DFT results

compound; space group; case; functional; remark; result; observed
Pb4V2O4(Se2O5)(SeO3)4; No. 43; using the HSE06-relaxed structure; an optimally tuned hybrid with spin-orbit coupling; -; calculated minimum vertical gap between the valence and conduction bands 4.54 eV; -
Heusler Co2MnSi; -; -; DFT (LDA); -; "m_spin(Co) 1.07 μB; m_spin(Mn) 2.77 μB"; ordered moment = 0.75 μB (Heusler, for Co), ordered moment = 3.6 μB (L21, for Mn)
C14 NbMn2; -; -; r2SCAN+D3; -; atomic volume 14.4 Å3/atom; -
Tl3TaS4; I-43m; on the r2SCAN+rVV10 structure; evGW0; -; calculated electronic band gap 3.76 eV; band gap = 2.7 eV (optical absorption edge)
omeiite (OsAs2); -; -; DFT (PBEsol); -; "lattice parameter a 5.420 Å; b 6.187 Å; unit-cell parameter c 3.007 Å"; a = 5.412, b = 6.19, c = 3.013 Å (on the paper's own axes)
BaTm2ZnO5; No. 62; -; HSE06+D3; -; "lattice parameter a 12.052 Å; b 5.586 Å; unit-cell parameter c 6.902 Å"; a = 12.258, b = 5.684, c = 7.01 Å (diffraction, on the paper's own axes)
Ba2V4Te3O18; No. 15; -; r2SCAN+D3; -; atomic volume 14.9 Å3/atom; volume = 15.09 Å³/atom (293 K, diffraction)
NiTa2O6; No. 136; after r2SCAN+U structural relaxation; hybrid DFT (HSE06); on the structure from r²SCAN+U; electronic dielectric constant 4.81; -
NaCl-type YbSe; -; -; revTPSS; -; "second-order elastic constant C33 162 GPa; second-order elastic constant C44 29.9 GPa; second-order elastic constant C66 29.9 GPa"; -
1T-TiSe2; -; -; optB86b-vdW; -; bulk modulus B 38 GPa; -
scheelite-type CaMoO4; No. 88; -; HSEsol; -; static dielectric constant 10.9; static permittivity = 9.5 (ceramic, microwave frequency, sintered with Y2O3-Li2O aid)
NdScO3; No. 62; -; BLYP; 4f levels left out; calculated electronic band gap 4.29 eV; NdScO3 (Pnma): optical gap = 5.52 eV (extrapolated as a direct edge, at an unstated temperature, by spectroscopic ellipsometry, on a film)